Simulation summary

Within DFT-LDA, 6H-SiC (space group P63mc) (started as P63mc) is found to have a volume per atom of 10 Å³/atom. Experimentally, SiC (P63mc) has a volume of 10.36 Å³/atom (6-layer polytype, diffraction).
SrO2 (space group I4/mmm) was studied in PET-MAD-S 1.6+D3(BJ) (machine-learned potential), where its volume per atom equals 14 Å³/atom. As measured, it has a volume of 13.76 Å³/atom (diffraction).
Within DFT-LDA, ordered Mo0.25W0.75S2 (space group R3m) (-2.25% biaxial strain in the (0001) plane) is found to have a volume per atom of 16 Å³/atom.
In4NPAs2 (space group P1) (P1 order with 50% unlike pairs) was studied in DFT (PBE) (remark: doubtful: it relaxed to a cell whose proportions differ from the given one's by over 8%), where its volume per atom equals 25 Å³/atom.